Formula; Space group; Case; experiment; Functional; Remark; Result
FeGaGe; Fddd; -; -; GGA-PBE; -; largest on-site spin moment 1.310 μB
Fe3Co2Pt7; No. 115; -; -; GGA-PBEsol; -; atomic volume 13.6 Å³ per atom
cuprite dicopper oxide; -; -; volume 12.97 Å³/atom (diffraction); PBE+SOC; -; atomic volume 13.3 Å³ per atom
ordered TiNCl0.5Br0.5; No. 25; -; -; PBE+D3(BJ); doubtful; conduction-band effective mass 0.32 m0
ordered ZnIn0.5Al1.5O4; No. 8; -; -; GGA-PBEsol; -; mean bond length between the In site and its 5 nearest neighbours 2.073 angstrom
ordered Si0.375Ge0.625; No. 8; +0.5% (001) biaxial strain; -; GW (G0W0 from PBE); -; computed electronic band gap 0.67 eV
Ge2BiSc3Te8; Pm; -; -; PET-OMAD-S (machine-learned potential); -; lowest zone-centre optic mode frequency (negative when imaginary) 19.58 1/cm
PbBi2RuO6; No. 25; under an applied pressure of 12 GPa; -; r²SCAN; -; "longest Ru bond length in the first coordination shell 1.982 angstrom; dilatation ΔV/V -15.19 %"
ordered MoTe1.5S0.5; -; two-dimensional crystal; -; GGA-PBEsol; doubtful; ionization potential 4.74 eV
Li3Ge; No. 225; -; -; GGA-PBEsol; -; "density of electronic states g(E) within roughly 0.2 eV on either side of the Fermi level 0.328 states/eV per atom; average v_F 7.614 10⁵ m/s; Voigt–Reuss–Hill shear modulus 24.55 GPa; Young's modulus E in the Hill approximation 59.53 GPa; elastic constant C11 47.43 GPa; elastic constant C12 28.02 GPa"
ordered WS1.2Se0.8; No. 8; -; -; GFN1-xTB (tight binding); without LO-TO splitting; maximum zone-center phonon frequency (no LO-TO splitting) 427 1/cm
ordered Zr0.5Ti0.5O2; No. 13; -; -; r²SCAN; doubtful; direction-averaged hole mass m_h (harmonic mean) 1.701 m0
Mg2AsBr; No. 160; -; -; LDA; doubtful; "Voigt–Reuss–Hill shear modulus 8.93 GPa; Young's modulus E in the Hill approximation 24.37 GPa; elastic constant C11 58.90 GPa; elastic constant C12 40.53 GPa; elastic constant C13 13.87 GPa; elastic constant C33 35.66 GPa"
Al2O3; R3m; +1.2% uniaxial strain along [0001]; unstrained Al2O3 (corundum, R-3c): highest zone-centre phonon 751 cm⁻¹ (ceramic, Raman backscattering); PET-MAD-S 1.6+D3(BJ) (machine-learned potential); without LO-TO splitting; maximum zone-center phonon frequency (no LO-TO splitting) 883 1/cm
ordered Sn0.2Si0.8C; No. 160; +1.5% (0001) biaxial strain; -; LAK; -; conduction-band effective mass 0.38 m0
CrTaTe4; No. 10; alternating spin-up and spin-down (001) planes; -; vdW-DF-cx; -; magnetic moment 0.00 μB per atom
Ag5CuSn6; No. 164; -0.5% (0001) biaxial strain; -; CHGNet 0.3.0 (machine-learned potential); -; "elastic strain energy 0.226 meV atom⁻¹; mean biaxial stress (tension positive) -0.285 GPa"
NbTi3Si4; No. 47; -; -; PET-OMat-S (machine-learned potential); -; atomic volume 15.1 Å³ per atom
GaBNSb; Pmm2; -; -; PET-MAD-S 1.6 (machine-learned potential); without LO-TO splitting; maximum zone-center phonon frequency (no LO-TO splitting) 1081 1/cm
hexagonal zinc telluride; No. 186; -; ZnTe (cubic, F-43m): formation enthalpy -120 kJ/mol; SevenNet-l3i5 (machine-learned potential); -; formation enthalpy -0.48 eV atom⁻¹
SnSi2Ge3; No. 9; -1.5% (001) biaxial strain; -; GGA-PBE; -; "direction-averaged hole mass m_h (harmonic mean) 0.088 m0; elastic strain energy 5.728 meV atom⁻¹; mean biaxial stress (tension positive) -2.486 GPa"
Al3BN4; P3m1; at 2 GPa; -; LDA; -; dilatation ΔV/V -0.846 %
Hf3Ru2CoAs3; No. 38; -; -; MACE-MPA-0 (machine-learned potential); -; lowest zone-centre optic mode frequency (negative when imaginary) 43.49 1/cm
CdZn5O6; No. 8; +2.4% (100) biaxial strain; -; PET-OMAD-S (machine-learned potential); -; atomic volume 12.7 Å³ per atom